LAK run on monoclinic aluminum orthoniobate, +2.4% uniaxial strain along [100] finished: volume = 12 Å³ per atom
DFT (LDA) run on simple cubic arsenic finished: volume = 19 Å³ per atom [measured: As (R-3m): volume = 21.53 Å³/atom (diffraction)]
PET-OMat-S (machine-learned potential) run on covellite cupric sulfide finished: volume = 17 Å³ per atom [measured: volume = 16.82 Å³/atom (55 K, diffraction)]
DFT-PBEsol run on Cr3GaB4 (Pmmm, #47), +1.2% biaxial strain in the (001) plane finished: volume = 9 Å³ per atom
PET-OMat-S (machine-learned potential) run on MoCuAl10 (R-3) finished: volume = 16 Å³ per atom
rigid-ion Morse (force field) run on ordered Sn0.25Ge0.75O2 (Pmmm, #47), -1.5% biaxial strain in the (001) plane finished: volume = 10 Å³ per atom
DFT-PBE run on PdCoNi (P-6m2) finished: volume = 13 Å³ per atom
DFT (LDA) run on elemental silicon-XII finished: volume = 18 Å³ per atom [measured: Si (Fd-3m): volume = 20.02 Å³/atom (298 K, diffraction)]
MACE-MPA-0 (machine-learned potential) run on Zn4VN4 (P-43m) finished: volume = 12 Å³ per atom
revPBE run on ordered Ta0.5Nb0.5N (Pmm2, #25), at 5 GPa finished: volume = 11 Å³ per atom
PBE+U run on EuRhTl2Si2 (Imma, #74) finished: volume = 25 Å³ per atom
DFT-r2SCAN run on Hf3Si3N8 (Imm2, #44), at 16 GPa finished: volume = 10 Å³ per atom
revPBE+D3(BJ) run on Al2PAs (R3m) finished: volume = 21 Å³ per atom
DFT-PBEsol run on Li2MnO2 (P-3m1) finished: volume = 9 Å³ per atom [measured: volume = 9.38 Å³/atom (diffraction)]
DFT-r2SCAN run on rocksalt lithium bromide finished: volume = 21 Å³ per atom [measured: volume = 20.81 Å³/atom (diffraction)]
DFT-PBE run on cubic barium titanium oxide (Pm-3m, #221), +1% biaxial strain in the (001) plane finished: volume = 13 Å³ per atom [measured: unstrained BaTiO3 (Pm-3m): volume = 12.86 Å³/atom (diffraction)]
DFT (LDA) run on hexagonal CsMgCl3 (P63/mmc), +1% biaxial strain in the (0001) plane finished: volume = 26 Å³ per atom
DFT-PBEsol run on Au2In3Sn (R3m, #160), +0.5% uniaxial strain along [1-100] finished: volume = 24 Å³ per atom
DFT-PBE run on Tm3Fe7C2 (P6_3/mmc, #194) finished: volume = 13 Å³ per atom
PBE+D3(BJ) run on ordered Zr0.5Ti0.5S2 (P-3m1, #164), +1.2% biaxial strain in the (0001) plane finished: volume = 20 Å³ per atom
DFT-PBEsol run on ZnBiF6 (R-3, #148), +2.4% uniaxial strain along [0001] finished: volume = 16 Å³ per atom
MACE-MPA-0 (machine-learned potential) run on TiTaNb2Ru4 (Amm2, #38) finished: volume = 16 Å³ per atom
DFT (LDA) run on TiCu (R-3m, #166) finished: volume = 13 Å³ per atom [measured: TiCu (P4/mmm): volume = 14.08 Å³/atom (diffraction)]
r2SCAN+D3(BJ) run on zinc-blende ZnS (F-43m), -0.5% uniaxial strain along [110] finished: volume = 19 Å³ per atom [measured: unstrained ZnS (F-43m): volume = 19.09 Å³/atom (diffraction)]
PET-OMat-S (machine-learned potential) run on GaIn6P7 (R3m), -0.8% biaxial strain in the (0001) plane finished: volume = 25 Å³ per atom
PET-OMat-S+D3(BJ) (machine-learned potential) run on Cu3SbS3 (R3c, #161) finished: volume = 17 Å³ per atom [measured: Cu3SbS3 (I-43m): volume = 19.51 Å³/atom (diffraction)]
PET-OMat-S (machine-learned potential) run on AgCuO (Cmcm), +3% biaxial strain in the (100) plane finished: volume = 15 Å³ per atom
DFT-PBE run on NiAs-type molybdenum mononitride finished: volume = 10 Å³ per atom [measured: MoN (P63mc): volume = 10.01 Å³/atom (diffraction)]
DFT (LDA) run on GeBiSbSe4 (I-4m2), at 6 GPa finished: volume = 24 Å³ per atom
GFN1-xTB (tight binding) run on AlB3N4 (Imm2, #44), at 1.5 GPa finished: volume = 10 Å³ per atom
DFT-PBE run on Na2Si2O5 (disodium disilicate) (Ccc2, #37) finished: volume = 14 Å³ per atom [measured: Na2Si2O5 (P21/c): volume = 13.09 Å³/atom (diffraction)]
DFT-PBEsol run on La2RuAlO6 (P4/mmm, #123), at 9 GPa finished: volume = 11 Å³ per atom